Computed values

Calculations on zircon-type LuPO4 (space group I41/amd) with rev-vdW-DF2 yield a compression modulus of 156 GPa. In the lab, LuPO4 (I41/amd) shows a bulk modulus of 169.3 GPa (Hill average of elastic constants measured by Brillouin scattering).